r2SCAN+rVV10 gives orthorhombic C6H8N4 (Pna2_1) a V/N of 8.0 Å^3/atom. In the lab, C6H8N4 (Pna21) shows a volume of 8.45 Å³/atom (100 K, diffraction).